DFT results

Na2La4Ta2S11O (space group P1), at 3 GPa
functional: revPBE0
calculated band gap Eg: 2.91 eV

V5TaIr2 (space group P-4m2)
functional: TM
remark: doubtful: the cell isn't fully relaxed
calculated band gap Eg: 0.00 eV

Cs4ZnP2 (space group R-3m), under biaxial strain of +1.6% in the (0001) plane, other dimensions fixed
functional: HISS+SOC
calculated band gap Eg: 1.61 eV

V3InO6 (space group R3)
functional: HISS
remark: doubtful
calculated band gap Eg: 3.36 eV

MgMoO4 (space group P21/c)
functional: r2SCANh+SOC
calculated band gap Eg: 5.82 eV
measured: MgMoO4 (C2/m): optical gap 4.97 eV (the energy at which the edge's Urbach tails converge, from 100 to 500 K, by optical absorption, on a single crystal)

InGa2P3 (space group I-4m2), 2 GPa
functional: DFT (r2SCAN)
calculated band gap Eg: 1.73 eV

Zr2RhAu (space group P4/mmm)
functional: DFT (PBEsol)
calculated band gap Eg: 0.00 eV

Cu3Au3Ga2 (space group Fmmm)
functional: DFT (PBEsol)
calculated band gap Eg: 0.00 eV

Sn2Sc2Te5 (space group P-3m1)
functional: hybrid DFT (HSE06)
calculated band gap Eg: 0.40 eV

InBr (space group Cmcm), lattice parameters set to InI values
functional: DD-RSH-CAM
calculated band gap Eg: 2.75 eV
measured: unstrained InBr (Cmcm): band gap 2.13 eV (single crystal, 2 K, wavelength-modulated absorption)

Y3Zr3SbAs5 (space group Cm)
functional: HSE12
calculated band gap Eg: 0.00 eV

ZnSnSbP (space group Cc)
functional: hybrid DFT (HSE06)
calculated band gap Eg: 0.88 eV